Simulation summary

Compound & Symmetry & Method & Volume [Å³ per atom] & observed \\
\hline
Nb4As3 & Cmcm & r2SCAN+rVV10 & 17.4 & volume = 17.33 Å³/atom (diffraction) \\
As6 Sn2 Sr5 & Pbam & r2SCAN+rVV10 & 28.8 & volume = 28.80 Å³/atom (150 K, diffraction) \\
FeCo3Ge & R-3m & r2SCAN meta-GGA & 11.4 & - \\
In3 S2 Te2 & C2/m & r2SCAN+rVV10 & 26.2 & - \\
Ba3ZrF10 & Cmcm & r2SCAN meta-GGA & 15.9 & - \\
Fe1 O8 Rb1 Ti3 & Cm & r2SCAN+U & 11.9 & - \\
Fe12 Re17 & I-43m & r2SCAN meta-GGA & 13.4 & - \\
N4 Pu1 Sr3 & Fmm2 & r2SCAN meta-GGA & 17.5 & - \\
ErPO4 & I41/amd & r2SCAN meta-GGA & 11.6 & volume = 11.73 Å³/atom (diffraction) \\
S6 Si1 Sn2 & C2/c & r2SCAN+rVV10 & 25.8 & - \\
LiMnTiO4 & C2/c & r2SCAN meta-GGA & 10.5 & - \\
Ge1 N4 Sn1 Zn2 & Pc & r2SCAN meta-GGA & 12.4 & - \\
Pb1 S1 Sc2 & R3m & r2SCAN meta-GGA & 21.3 & - \\
C1 Hf2 Zn1 & Cmcm & r2SCAN meta-GGA & 15.6 & - \\
RbLiZnTe2 & I-4m2 & r2SCAN+rVV10 & 29.1 & - \\
O8 Si1 Zr3 & I-42m & r2SCANh & 10.7 & - \\
Cs4 Nb1 O4 & I-4 & rev-vdW-DF2 & 33.4 & - \\
S1 Se1 Zn2 & I-42d & HSE06 hybrid DFT & 21.5 & - \\
Al2 O1 Zr3 & P4/mbm & r2SCAN meta-GGA & 17.6 & - \\
Li2 Mg3 O16 Ti6 & P21 & r2SCAN meta-GGA & 10.9 & - \\
ScInS3 & I41/amd & r2SCAN meta-GGA & 23.4 & - \\
B2 Gd1 Ir3 & P6/mmm & r2SCAN meta-GGA & 13.4 & - \\
Sc2Zr3N4 & P-3m1 & r2SCAN meta-GGA & 13.1 & - \\
Bi2 S2 Te1 & R3m & r2SCAN+rVV10 & 28.9 & - \\
O16 Sr2 Zr7 & R-3 & r2SCAN meta-GGA & 12.8 & - \\
C2 Si1 Zr3 & P63/mmc & r2SCAN meta-GGA & 15.2 & - \\
In4 Li3 Y1 & R-3m & r2SCAN meta-GGA & 21.4 & - \\
beryllium diphosphide (BeP2) & C2/c & r2SCAN+rVV10 & 15.7 & - \\
Ag2 Ba2 Te3 & C2/m & r2SCAN+rVV10 & 33.0 & - \\
Ag1 Pt1 S3 Sb1 & P212121 & r2SCAN+rVV10 & 21.2 & - \\
Ge1 Te3 Y4 & Cmmm & r2SCAN+rVV10 & 28.3 & - \\
Ag1 Mg1 Zr1 & P4/nmm & r2SCAN meta-GGA & 20.4 & - \\